compound  symmetry  expt.  functional  formation energy [eV/atom]
Li8MgNp2O12  P-1  -  r²SCAN  -2.50
SrAgSb  P6_3/mmc  -  r²SCAN  -0.88
NiCd4  Im-3m  -  r²SCAN  -0.01
BaCd2As2  I4/mmm  -  r²SCAN  -0.74
La3Ga  Cmcm  -  GGA-PBE  -0.27
aluminum oxyhydroxide (AlO(OH))  Pmn2_1  AlO(OH) (boehmite, Cmcm): formation enthalpy -987.4 kJ/mol (298 K)  r2SCAN+D4  -2.52
LiAgBr2  P-4m2  -  r²SCAN  -1.08
Cs2SrH2F2  I4/mmm  -  r²SCAN  -1.95
Rb(AsF3)(BF4)  R3  -  r²SCAN  -2.82
La3Tl4Ge  I4/mcm  -  r²SCAN  -0.62
barium hydride (BaH2)  P4_2/mnm  BaH2 (Pnma): formation enthalpy -42.7 kcal/mol (298 K)  r2SCAN+rVV10  -0.46
LiIrZn2  Fm-3m  -  r²SCAN  -0.37
K3RhH4F10  P-1  -  r2SCAN+rVV10  -2.22
Ca3GeSe4  R3m  -  r2SCAN+rVV10  -1.80
Ba3AsBr3  Pmmm  -  r2SCAN+rVV10  -2.13
SrZnIn  P6_3/mmc  -  r²SCAN  -0.42
TlAg2GaTe4  I-4  -  r2SCAN+rVV10  -0.21
BSeBr  P2_1/c  -  r2SCAN+D4  -0.31
ordered SrHf0.5Zr0.5O3  P2_1/c  -  r²SCAN  -3.62
SrCaPb  Pnma  -  HSE  -0.60
Be2C  Fm-3m  formation enthalpy -117.2 kJ/mol (298 K)  r²SCAN  -0.27
Mg3W2TeO12  P2/c  -  r²SCAN  -2.37
La2Co2I  P6_3/mmc  -  r2SCAN+rVV10  -0.60
BaHgTiSe4  Ama2  -  r²SCAN  -1.31
LiHg3  P6_3/mmc  formation enthalpy -110 kJ/mol (give or take 0.022, at 291 K)  r2SCAN+rVV10  -0.21
NaMg2In4  P4/mmm  -  r²SCAN  -0.11
RuP2S2  Cmce  -  r²SCAN  -0.37
LuSc5Rh4  P4/mmm  -  GGA-PBEsol  -0.77
KSrNbO4  P4/nmm  -  r²SCAN  -2.90
NaCaPt2P2  P-3m1  -  GGA-PBE  -0.83
Rb2ThCl6  P-3m1  -  r2SCAN+rVV10  -2.50
RbZnAs  P-6m2  -  r²SCAN  -0.57